| compound | space group | case | theory | remark | result | experiment |
|---|---|---|---|---|---|---|
| Nb2CCl2 | R-3m | - | r2SCAN+rVV10 | - | energy of formation -1.25 eV per atom | - |
| KFe2S3 | Cmcm | - | r2SCAN+rVV10 | - | largest atomic moment 3.04 μB; magnetisation 0.00 T; lead of parallel spins over the best other order -540 meV per magnetic atom | - |
| Cu$_2$CoI$_4$ | I$\bar{4}$2m, tetragonal | - | r2SCAN+U+rVV10 | - | density 5.46 g/cm³; energy above competing phases 6 meV/atom | - |
| CsAlTi$_2$O$_6$ | R3m, rhombohedral | - | r2SCAN meta-GGA | - | energy of formation -3.07 eV per atom | - |
| LiEuTi$_2$O$_6$ | R3, rhombohedral | - | DFT (PBEsol) | - | PBEsol gap of the bands other than f, at the valence in the Hubbard-I limit 3.7 eV | - |
| Ti3N4 | P2/c | - | r2SCAN meta-GGA | - | net moment 0.00 μB per atom | - |
| Sc$_5$ZnGa$_2$ | R$\bar{3}$m, rhombohedral | - | r2SCAN meta-GGA | - | energy of formation -0.42 eV per atom | - |
| RbCeTe$_2$ | R$\bar{3}$m, rhombohedral | - | DFT (PBE) | - | largest atomic moment 1.02 μB; magnetisation 0.07 T; lead of parallel spins over the best other order 0.0 meV per magnetic atom | - |
| Tl$_4$SnTe$_3$ | I4/mcm, tetragonal | - | r2SCAN+rVV10 | - | energy of formation -0.33 eV per atom | - |
| LiBaCuS$_2$ | I$\bar{4}$m2, tetragonal | - | r2SCAN meta-GGA | - | density 4.64 g/cm³; energy above competing phases 4 meV/atom; cohesive energy 4.17 eV/atom | - |
| BiCuSeCl$_2$ | Cmc2$_1$, orthorhombic | - | r2SCAN+rVV10 | - | energy of formation -0.75 eV per atom | - |
| As2O3 | P-1 | - | r2SCAN+D4 | - | density 3.81 g/cm³ | As2O3 (amorphous): density = 3.79 g/cm³ |
| CrOsO$_4$ | P2$_1$/c, monoclinic | - | r2SCAN+U | - | volume 10.4 Å³ per atom | - |
| alpha-quartz GeO2 | P3221 | - | r2SCAN+rVV10 | - | volume 13.2 Å³ per atom | volume = 13.54 Å³/atom (298 K, diffraction) |
| CsAgS | Cmcm, orthorhombic | - | r2SCAN+rVV10 | - | volume 32.0 Å³ per atom | - |
| OsO2 | C2/m | - | DFT (PBEsol) | - | energy of formation -0.95 eV per atom | OsO2 (P42/mnm): formation enthalpy = -70.4 kcal/mol (298 K) |
| MgMnVSe$_3$ | P3m1, trigonal | double counting: following, kelvin: 600 | PBEsol+DMFT at 600 K, paramagnetic | - | gap of the paramagnet by DMFT 1.7 eV; paramagnet's largest lasting local moment along one axis by DMFT 4.8 μB; largest instantaneous local moment along one axis by DMFT 4.82 μB | - |
| lithium hexafluorostannate | Fddd, orthorhombic | - | r2SCAN meta-GGA | - | net moment 0.00 μB per atom | - |
| V$_3$Tc$_2$F$_{15}$ | Cc, monoclinic | - | r2SCAN+U | - | energy of formation -2.81 eV per atom | - |
| MnFeCl4 | R-3m | - | r2SCAN+U+rVV10 | the magnetic order is undecided | net moment 0.17 μB per atom | - |
| perite PbBiO$_2$Cl | - | - | r2SCAN+rVV10 | - | net moment 0.00 μB per atom | - |
| Tl$_2$Y$_2$SnTe$_5$ | R3m, rhombohedral | - | HSE06 hybrid DFT | - | calculated least direct gap 1.45 eV | - |
| MgMn$_4$O$_8$ | P$\bar{1}$, triclinic | - | r2SCAN+U | - | calculated least direct gap 1.31 eV | - |
| FeSnO2F2 | Pmn2_1, No. 31 | - | r2SCAN+U | - | volume 12.2 Å³ per atom | - |
| TlSnAs2 | P3m1 | - | r2SCAN meta-GGA | - | volume 28.3 Å³ per atom | - |
| SrCrTeO6 | C2 | - | r2SCAN+U | - | density 4.93 g/cm³; energy above competing phases 13 meV/atom | - |
| Hf$_2$Pd$_3$ | P4/mmm, tetragonal | - | r2SCAN meta-GGA | - | energy of formation -0.68 eV per atom | - |
| Pt2Si | I4/mmm | no spin | r2SCAN meta-GGA | - | energy of formation -0.77 eV per atom | Pt2Si (I4/mmm): formation enthalpy = -190 kJ/mol (298.15 K, calorimetry) |
| Mg$_2$ZrI$_6$ | P3m1, trigonal | gap: HSE06, wavelength: 589, thickness: 500 | PBE with spin-orbit coupling, by independent particles and with the shift to HSE06's gap, at long wavelengths | - | long-wave refractive index by independent particles with spin-orbit coupling 2.74; long-wave birefringence by independent particles with spin-orbit coupling 0.589 | - |
| Th$_3$Pt$_3$Bi$_4$ | R3m, rhombohedral | - | HSE06 hybrid DFT | - | calculated least direct gap 0.76 eV | - |
| Na$_2$FeSiS$_4$ | I$\bar{4}$, tetragonal | - | r2SCAN meta-GGA | - | density 2.40 g/cm³; energy above competing phases 30 meV/atom; cohesive energy 3.92 eV/atom | - |
| BaMoO2F | P4/mmm | - | DFT (PBE) | - | energy of formation -2.24 eV per atom | - |